First-principles data

PET-OMAD-S (machine-learned potential) run on cubic NaGe₃ (sodium germanide) (Pm-3m) finished: compression modulus = 52 GPa
PET-OMAD-S (machine-learned potential) run on cubic Cr₃Si (chromium silicide) (Pm-3n) finished: compression modulus = 244 GPa
PBEsol run on orthorhombic GeSi₃ (Fmm2), uniaxial strain ε = +2% along [100] finished: compression modulus = 75 GPa
SevenNet-l3i5 (machine-learned potential) run on Sn2GeSi (P-4m2) finished: compression modulus = 55 GPa
LDA run on tetragonal GaB₂As₂Sb (I-4m2) finished: compression modulus = 105 GPa
r2SCAN run on tetragonal Ti-Ag-Al compound TiAgAl₂ (P4/mmm) finished: compression modulus = 119 GPa
PBEsol run on tetragonal LaLuV₂O₈ (lanthanum lutetium vanadium oxide) (I-4m2) finished: compression modulus = 128 GPa
PBE run on CaF2 (Fm-3m) finished: compression modulus = 79 GPa [expt.: bulk modulus = 84.1 GPa (fluorite, 298 K, adiabatic, from single-crystal elastic constants, pulse ultrasonic)]
PBEsol run on monoclinic Ga₂AlP₂N (Cm) finished: compression modulus = 105 GPa
PBEsol run on Hf2TiN3 (I4/mmm) finished: compression modulus = 285 GPa
PBEsol run on cubic ZnTe, under 1 GPa finished: compression modulus = 57 GPa [expt.: ZnTe (F-43m) at ambient pressure: bulk modulus = 51 GPa]
PET-OMat-S (machine-learned potential) run on tetragonal LaMo₂B₂ (lanthanum molybdenum boride) (I4/mmm) finished: compression modulus = 98 GPa
PET-OMAD-S (machine-learned potential) run on Al2AsP (P3m1) finished: compression modulus = 74 GPa
MACE-MPA-0 (machine-learned potential) run on fcc Au finished: compression modulus = 135 GPa [expt.: bulk modulus = 169 GPa (polycrystal, hard-drawn)]
PBEsol run on RbYS2 (R-3m) finished: compression modulus = 47 GPa
PBEsol run on tetragonal MgZnO₂ (magnesium zinc oxide) (P4/mmm), +1.2% equibiaxial strain in (001) finished: compression modulus = 163 GPa
PET-OMAD-S (machine-learned potential) run on TiTaWAl5 (P4/mmm) finished: compression modulus = 131 GPa
PET-OMAD-S (machine-learned potential) run on cubic Ca₂Si (calcium silicide) (Fm-3m) finished: compression modulus = 42 GPa
PBE+D3(BJ) run on rhombohedral GaAlO₃ (gallium aluminum oxide) (R3m), -0.5% equibiaxial strain in (0001) finished: compression modulus = 107 GPa
PBEsol run on cubic MgZn₃Se₄ (magnesium zinc selenide) (P-43m) finished: compression modulus = 61 GPa
PBEsol run on zinc-blende ZnSe, +0.75% equibiaxial strain in (001) finished: compression modulus = 64 GPa [expt.: unstrained ZnSe (zincblende, F-43m): bulk modulus = 62.4 GPa]
PBEsol run on Ba-I, under 3 GPa finished: compression modulus = 16 GPa [expt.: Ba (bcc, Im-3m) at ambient pressure: bulk modulus = 10.3 GPa (298 K, annealed)]
PET-OMAD-S (machine-learned potential) run on hexagonal LaLiGe (lanthanum lithium germanide) (P6₃mc) finished: compression modulus = 50 GPa
PBE run on fcc Li finished: compression modulus = 14 GPa [expt.: Li (Im-3m): bulk modulus = 11.6 GPa (experimental value quoted from Kittel's table)]
PET-OMAD-S (machine-learned potential) run on α-Zr finished: compression modulus = 88 GPa [expt.: bulk modulus = 91 GPa (polycrystal, crystal bar)]
EAM (force field) run on tetragonal Ti-Cu-Ag compound Ti₂CuAg (P4/mmm) finished: compression modulus = 111 GPa
PBEsol run on tetragonal YRu₂P₂ (yttrium ruthenium phosphide) (I4/mmm) finished: compression modulus = 182 GPa
PBEsol run on antifluorite Na2Se (Fm-3m) finished: compression modulus = 25 GPa
PET-OMat-S (machine-learned potential) run on CuAl (P63/mmc) finished: compression modulus = 108 GPa
PBEsol run on rhombohedral InAlN₂ (indium aluminum nitride) (R-3m) finished: compression modulus = 215 GPa
PBE run on tetragonal TiNbCP (P4/mmm) finished: compression modulus = 197 GPa
PET-OMat-S (machine-learned potential) run on tetragonal GaAlSb₂ (gallium aluminum antimonide) (P-4m2) finished: compression modulus = 48 GPa